Simulation summary

formula  space group  case  functional  remark  calculated band gap [eV]  experiment
trigonal HfZrSnSe6  P3m1, trigonal  lattice fixed to that of HfZrTiSe6  HSE06  doubtful: the step to a band edge, which was taken from another method's bands, may not hold here  0.6  -
BaSc2B2O7  R32  -  HSE06  -  5.7  -
tetragonal Mg2YCSb  P4/mmm, tetragonal  -  SCAN  -  0.0  -
monoclinic ordered Sn0.5Ge1.5SiN4  Pm, monoclinic  -  PBE  -  2.0  -
B2 RuAl  Pm-3m  at 7.5 GPa  LDA  -  0.0  RuAl (Pm-3m) at ambient pressure: band gap 0 eV (metallic, no gap)
B2PN  P-4m2  -2.4% biaxial strain in the (001) plane, other dimensions held  HSE06  -  1.3  -
monoclinic ordered GaTe0.25Se0.75  P2/m, monoclinic  (001) plane strained biaxially by +3%  PBE+D3(BJ)  doubtful: the gap is so narrow that the bands may be crossed or inverted  0.0  -
monoclinic ordered In0.75Al0.25N  C2/m, monoclinic  uniaxially strained by +2% along [001]  PW91  -  0.6  -